First-principles data

HfIr$_{8}$ (I4/mmm) was studied in SevenNet-l3i5 (machine-learned potential), where its formation energy per atom equals -0.3 eV/atom.
Cd2HgS2Te (I-4m2) was studied in Stillinger-Weber (force field), where its V/N equals 28 Å³ per atom.
Sc4SbAs3O12 (R3m) was studied in DFT-PBEsol, where its transverse elastic wave velocity in the polycrystal equals 2.763 km s⁻¹ and its θ$_{D}$^el equals 379.7 K.
A neutral I vacancy (site 1 of 2) in LaI2 (Cm) (36-atom cell) was studied in r2SCAN+D3(BJ), where its near-Fermi-level density of states (DOS, window half-width ≈ 0.4 eV) equals 0.847 states/eV per atom.
A Ni-for-Si substitution (site 2 of 2) in 4H-SiC (on 1 of 16 sublattice sites) was studied in PBEsol+SOC (remark: doubtful: the moment doesn't fit the electron count, so bands are partly filled on this k-mesh), where its total spin moment m$_{s}$ of the cell equals 0.809 μ_B, its largest local spin magnetic moment μ$_{spin}$ equals 0.366 μ_B and its maximum absolute site-resolved orbital moment m$_{orb}$ equals 0.008 μ_B.
Within DFT-PBEsol, a Sn-for-Sb substitution in Y$_{8}$Sb$_{3}$Te$_{4}$S (R-3m) (on 1 of 6 sublattice sites) is found to have an energy of substitution of 0.7 eV.
Within r2SCAN+rVV10, MgPt$_{2}$Ni (I4/mmm) is found to have a magnetization M of 0.3 Bohr magnetons per atom.
Within DFT (LDA), an In-for-Si substitution in chalcopyrite MgSiAs$_{2}$ (I-42d) (on 1 of 16 sublattice sites) is found to have a computed widest band gap in the vicinity of the Fermi level of 1.302 eV and a computed energy gap between occupied and unoccupied states of 0.000 eV. Experimentally, undoped MgSiAs2 (I-42d) has a band gap of 1.83 eV.
Within DFT-HSE06, a Bi-for-Sn substitution in Au$_{3}$SnSb$_{2}$ (I4/mmm) (on 1 of 5 sublattice sites) (remark: doubtful: it includes the strain energy of another functional's geometry) is found to have an energy of substitution of 0.2 eV.
A neutral vacant Ag site (site 2 of 3) in Mg$_{4}$Ag$_{3}$In (P4/mmm) (64 atoms/cell) was studied in DFT (LDA), where its near-Fermi-level density of states (DOS, window half-width ≈ 0.4 eV) equals 0.280 states/eV per atom.
Within DFT-PBEsol, Ta2Ti3Pt3 (Cmmm) is found to have a near-Fermi-level density of states (DOS, window half-width ≈ 0.4 eV) of 1.000 states/eV per atom and an E$_{mix}$ (ref. Ta$_{5}$Pt$_{3}$ and Ti$_{5}$Pt$_{3}$, both Cmmm) of 4.005 meV atom⁻¹.
Within r2SCAN+SOC, Pb substituting for In in MgLaZn2In (I-4m2) (1 in 5) is found to have a near-Fermi-level density of states (DOS, window half-width ≈ 0.4 eV) of 0.458 states/eV per atom.